Calculated properties

According to r²SCAN, Y2CuAgSe4 [Pm, No. 6] (-1.2% biaxial strain in the (001) plane) has a mean atomic volume of 24.3 A^3/atom.

At the r²SCAN level, Ga4SnSb2Se [I-42m, No. 121] shows a mean atomic volume of 27.9 A^3/atom.

At the HISS level, Cu6MgGe [P4/mmm, No. 123] (remark: doubtful: it relaxed to a cell whose proportions differ from the given one's by over 8%) shows a mean atomic volume of 13.0 A^3/atom.

According to PET-OMat-S (machine-learned potential), Pt3CuAl4 [Pmmm, No. 47] has a mean atomic volume of 14.4 A^3/atom.

In the lab, TbCuAs2 (P4/nmm) shows a volume of 18.83 Å³/atom (293 K, diffraction). At the GGA-PBEsol level, TbCuAs2 [P4/nmm] shows a mean atomic volume of 17.9 A^3/atom.

According to PET-OMat-S (machine-learned potential), Rb2TeCl4I2 [I4/m, No. 87] has a mean atomic volume of 39.6 A^3/atom.

At the HSE level, Hf2ZrGe2 [P4/mbm] shows a mean atomic volume of 19.0 A^3/atom.

At the BEEF-vdW level, H4NiO2F2 [C2/m] shows a mean atomic volume of 8.9 A^3/atom.

At the GGA-PBEsol level, Sr3Bi2 [P-3m1, No. 164] shows a mean atomic volume of 39.2 A^3/atom.

According to HSE, RbCdCl2Br [P4/mmm, No. 123] has a mean atomic volume of 30.5 A^3/atom.

Experiment gives ZrS (P4/nmm) a volume of 19.88 Å³/atom (diffraction). According to MS0, ZrS [P-62m, No. 189] has a mean atomic volume of 19.9 A^3/atom.

According to PET-OMat-S (machine-learned potential), MgFePd6 [P4/mmm, No. 123] has a mean atomic volume of 15.1 A^3/atom.

At the HSE level, Ti2Au2AlIn [P-4m2, No. 115] shows a mean atomic volume of 19.5 A^3/atom.

According to SevenNet-0 (machine-learned potential), PtFePdNi [P2/m, No. 10] has a mean atomic volume of 13.6 A^3/atom.

At the GGA-PBEsol level, YGaN2 [R-3m, No. 166] shows a mean atomic volume of 11.8 A^3/atom.

At the r²SCAN level, Ca2RuBiO6 [C2/m, No. 12] shows a mean atomic volume of 13.5 A^3/atom.